Cr₂ReO₆ [#136] / r²SCAN+U / largest atomic moment 2.43 μB / magnetisation 0.88 T / lead of parallel spins over the best other order 7 meV per magnetic atom [lab value: ordered moment = 1.63 μB (for Cr, 2 K, neutron powder diffraction)]
MnF3 [C2/m] / r²SCANh / largest atomic moment 3.13 μB / magnetisation 0.00 T / lead of parallel spins over the best other order -21 meV per magnetic atom [lab value: MnF3 (monoclinic, C2/c): ordered moment = 4 μB (for Mn, 4.2 K)]
Zr2MnCo4Sn [R-3m] / r2SCAN meta-GGA / largest atomic moment 3.58 μB / magnetisation 0.69 T / size of the spin polarisation at Fermi level 99 % / lead of parallel spins over the best other order 39 meV per magnetic atom
tetragonal MnCuAs [P4/nmm] / DFT (PBE) / largest atomic moment 3.27 μB / magnetisation 0.00 T / size of the spin polarisation at Fermi level 0.0 % / lead of parallel spins over the best other order -179 meV per magnetic atom [lab value: MnCuAs (tetragonal Cu2Sb type, P4/nmm): ordered moment = 3.6 μB (film, for Mn, 300 K, neutron diffraction)]
K₁₃Fe₄O₁₇ [#82] / r²SCAN+U / largest atomic moment 2.32 μB / magnetisation 0.24 T / lead of parallel spins over the best other order 2 meV per magnetic atom
bonaccordite (Ni₂FeO₂(BO₃)) / r²SCAN+U / largest atomic moment 3.96 μB / magnetisation 0.41 T / lead of parallel spins over the best other order -46 meV per magnetic atom
LiCrO2 [Fd-3m] / r2SCAN meta-GGA / largest atomic moment 2.38 μB / magnetisation 0.00 T / lead of parallel spins over the best other order -63.4 meV per magnetic atom [lab value: LiCrO2 (R-3m): ordered moment = 2.68 μB (for Cr, give or take 0.13)]
MnWO4 [C2] / r²SCAN+U / largest atomic moment 4.13 μB / magnetisation 0.00 T / lead of parallel spins over the best other order -2 meV per magnetic atom [lab value: MnWO4 (P2/c): ordered moment = 4.6 μB (for Mn, at a low temperature, by neutron powder diffraction, on a polycrystal)]